Q: What does r²SCAN give for cubic VFe4Pd (F-43m) (remark: doubtful)?
A: The ρ is 8.154 g cm⁻³, the mean nearest-neighbour (NN) spacing is 2.521 Å, the unit-cell edge length a is 6.769 Å and the mean bond length between the V site and its 16 nearest neighbours is 2.836 Å.

Q: What does PBEsol+DMFT give for orthorhombic Ca2PdNiZn (Imm2) (at 20 GPa)?
A: The maximum PM-phase persistent d-shell moment is 0.016 μ_B, the largest instantaneous d-shell moment m_inst is 0.810 μ_B and the quasiparticle mass enhancement is 1.030.

Task: estimate the PBEsol result for Co4GaAl2Sn (Pmmm).
Answer: density of electronic states g(E) within roughly 0.4 eV on either side of the Fermi level 0.550 states/eV per atom, spin polarisation in the vicinity of the Fermi level 16.94 %, G_VRH 84.98 GPa, aggregate Young's modulus Y (VRH) 220.9 GPa, maximum zone-centre vibrational frequency of the computational cell 331.6 cm^-1 and maximum site-projected spin moment 0.591 μ_B

Task: estimate the PBEsol result for cubic cesium sodium indium chloride (Cs2NaInCl6) (Fm-3m).
Answer: formation enthalpy -1.7 eV/atom

As measured, Ti2N (P42/mnm) has a formation enthalpy of -397.4 kJ/mol (handbook value quoted as experimental).
Q: What does BEEF-vdW give for trigonal dititanium nitride (Ti2N) (P-3m1)?
A: The formation enthalpy is -1.2 eV/atom.

Q: What does r²SCAN give for monoclinic ZrWO4 (Pc)?
A: The atomic volume is 11 A^3/atom.

Q: What does r²SCAN give for hexagonal Rh2Cu3Al3 (P-62m)?
A: The atomic volume is 14 A^3/atom.

Q: What does PBEsol+DMFT give for tetragonal SrFeGe (P4/nmm) (remark: not the ground state)?
A: The maximum PM-phase persistent d-shell moment is 1.249 μ_B, the largest instantaneous d-shell moment m_inst is 2.060 μ_B and the quasiparticle mass enhancement is 2.435.

Q: What does PBEsol give for wolframite-type gallium niobate?
A: The formation enthalpy is -2.4 eV/atom.

Q: What does MACE-MPA-0 (machine-learned potential) give for tetragonal LaScPd2 (P4/mmm)?
A: The formation enthalpy is -0.8 eV/atom.

Task: estimate the PBEsol result for BaHgSe2 (Amm2) (+2% uniaxial strain along [100]) (remark: doubtful).
Answer: one-third of the trace of the high-frequency dielectric tensor 8.410 and n_avg (long-wavelength limit, mean over directions) 2.900

Task: estimate the MACE-MPA-0 (machine-learned potential) result for trigonal CdZn3S3Te (P3m1) (at 2 GPa).
Answer: atomic volume 23 A^3/atom

Task: estimate the HSEsol result for monoclinic MgCd3TeS3 (Cm).
Answer: computed electronic band gap 2.2 eV

Q: What does r²SCAN give for rhombohedral MgCdZnTeO6 (R3)?
A: The ρ is 6.267 g cm⁻³, the mean nearest-neighbour (NN) spacing is 1.982 Å, the unit-cell edge length a is 5.279 Å, the unit-cell parameter c is 14.02 Å and the mean bond length between the Te site and its 6 nearest neighbours is 1.935 Å.

Q: What does HISS give for rhombohedral Ba2MgCu (R3m)?
A: The density of electronic states g(E) within roughly 0.2 eV on either side of the Fermi level is 0.743 states/eV per atom and the average Fermi velocity is 4.347 10⁵ m/s.

Q: What does MACE-MPA-0 (machine-learned potential) give for orthorhombic V5Ir (Cmmm)?
A: The lowest ω_opt(Γ) (< 0 if imaginary) is 142.5 cm^-1.